- Mn3Pt4Ni in Cmmm, no. 65, under uniaxial strain of +1.2% in the [100] direction: MACE-MPA-0 (machine-learned potential) volume per atom 14.6 Å³/atom
- rock salt neptunium monophosphide: PET-OMat-S (machine-learned potential) volume per atom 22.0 Å³/atom
- SrZn3Ga in I4mm, +0.75% biaxial strain in the (110) plane: r2SCAN volume per atom 20.2 Å³/atom
- HfTi5C4 in P3m1, no. 156: PBEsol volume per atom 12.5 Å³/atom
- Zn2SeTe in R3m, R3m order with 50% unlike pairs: Stillinger-Weber (force field) volume per atom 25.6 Å³/atom
- ruthenium(IV) oxide in C2/m, no. 12: MACE-MPA-0 (machine-learned potential) volume per atom 11.6 Å³/atom; vs experiment: RuO2 (P42/mnm): volume = 10.45 Å³/atom (diffraction)
- Ti3C2O in C2/m, no. 12: MACE-MPA-0 (machine-learned potential) volume per atom 10.1 Å³/atom
- Ba2CaRuS6 in I4/m, no. 87: MACE-MPA-0 (machine-learned potential) volume per atom 24.7 Å³/atom
- Cu2In3Sb2 in C2/m, no. 12: HSE12 volume per atom 22.3 Å³/atom
- zirconium trisulfide in P21/m, no. 11, under uniaxial strain of -0.75% in the [001] direction: r2SCAN+D3(BJ) volume per atom 20.7 Å³/atom
- RbLaS2 in P63/mmc, no. 194: r2SCAN volume per atom 30.8 Å³/atom; vs experiment: RbLaS2 (R-3m): volume = 30.54 Å³/atom (293 K, diffraction)
- Mg2TiPb in P4/mmm, no. 123: r2SCAN volume per atom 20.5 Å³/atom
- C3H9ISn in P21/m, no. 11, pressure: 3 GPa: PET-OMAD-S+D3(BJ) (machine-learned potential) volume per atom 10.0 Å³/atom
- AlVO4 in Cmcm: PBEsol volume per atom 10.8 Å³/atom
- niobium monocarbide in P-6m2, no. 187, under uniaxial strain of +1.6% in the [0001] direction: SevenNet-0 (machine-learned potential) volume per atom 12.0 Å³/atom; vs experiment: unstrained NbC (Fm-3m): volume = 11.16 Å³/atom (diffraction)
- Na2SeS in P63mc, no. 186, -0.8% equibiaxial strain in (10-10): HSE06 volume per atom 23.6 Å³/atom
- Mg3CdHfO6 in R3m, no. 160: r2SCAN volume per atom 13.1 Å³/atom
- Y3Sc3P2As3Sb in Cm, no. 8: HSE06 volume per atom 22.8 Å³/atom
- V2MoGe2 in P4/mbm, no. 127: r2SCAN volume per atom 14.4 Å³/atom
- Cs4MgCdSn2 in C2/m, C2/m order with 100% unlike pairs: PBEsol volume per atom 44.7 Å³/atom
- TaPt3 in Pm-3m, no. 221: TM volume per atom 15.5 Å³/atom; vs experiment: TaPt3 (Pmmn): volume = 15.39 Å³/atom (diffraction)
- USiS in P4/nmm, no. 129, +2.4% equibiaxial strain in (001): TM volume per atom 18.9 Å³/atom; vs experiment: unstrained USiS (P4/nmm): volume = 19.59 Å³/atom (diffraction)
- high-temperature hexagonal barium aluminate: MACE-MPA-0 (machine-learned potential) volume per atom 15.5 Å³/atom; vs experiment: volume = 14.82 Å³/atom (diffraction)
- SnGe5Te6 in P2/m: PET-OMat-S (machine-learned potential) volume per atom 28.1 Å³/atom